Computed values

| Compound | Space group | Case | Functional | Volume [Å³/atom] | measured |
|---|---|---|---|---|---|
| Ti₆O | No. 162 | +1% biaxial strain in the (11-20) plane | r2SCAN | 15.4 | unstrained Ti6O (P-31m): volume 15.43 Å³/atom (diffraction) |
| RbCd₄P₂As | No. 166 | +0.5% biaxial strain in the (0001) plane | BEEF-vdW | 27.5 | - |
| body-centered cubic Ta | - | -1% uniaxial strain along [001] | EAM (force field) | 18.0 | unstrained Ta (Im-3m): volume 18.06 Å³/atom (diffraction) |
| Ba₂Sb | No. 139 | - | PBEsol | 41.0 | - |
| InSeF | C2/m | - | r2SCAN+D3(BJ) | 21.3 | - |
| CuAlSTe | No. 24 | - | PET-OMat-S (machine-learned potential) | 23.0 | - |
| MgCd₃SeTe₂S | No. 6 | - | r2SCAN+rVV10 | 30.0 | - |
| MgZrCo | No. 63 | - | r2SCAN+rVV10 | 18.2 | - |
| GeBi₂S₄ | No. 166 | - | LDA | 22.8 | - |
| CaPtAl | P4/nmm | - | OFR2 | 20.6 | CaPtAl (Pnma): volume 19.82 Å³/atom (293 K, diffraction) |
| Y₆AlGaN₂ | No. 225 | - | PBEsol | 20.9 | - |
| ScPt2Pb | Fm-3m | - | PBEsol | 18.3 | - |
| In2Ga5As7 | R3m | - | PET-OMAD-S (machine-learned potential) | 24.3 | - |
| RuNO₂F₆ | No. 65 | at 6 GPa | SevenNet-0+D3(BJ) (machine-learned potential) | 11.8 | - |
| GaBP₂ | No. 8 | - | GAM | 15.8 | - |
| Y4N2S2Se | C2/m | - | PBEsol | 21.2 | - |
| Ga₂S₂Se | No. 9 | - | HSE06 | 23.5 | - |
| LaTi₂Si₂C | No. 123 | - | BEEF-vdW | 17.0 | - |
| La₂ScSnN | No. 123 | - | PET-OMAD-S (machine-learned potential) | 23.3 | - |
| Nb3Rh | Pm-3n | -0.75% biaxial strain in the (001) plane | PET-MAD-S 1.6 (machine-learned potential) | 16.8 | unstrained Nb3Rh (Pm-3n): volume 16.73 Å³/atom (diffraction) |
| Y₂ZnCo₃ | No. 166 | - | PET-OMat-S (machine-learned potential) | 16.0 | - |
| SrPd₂Sn₂ | No. 12 | - | HSE06 | 24.0 | - |
| Zr₃TiO | No. 221 | - | PET-OMat-S (machine-learned potential) | 18.1 | - |
| TlSbTeO6 | P312 | -1% biaxial strain in the (0001) plane | PBEsol | 16.5 | - |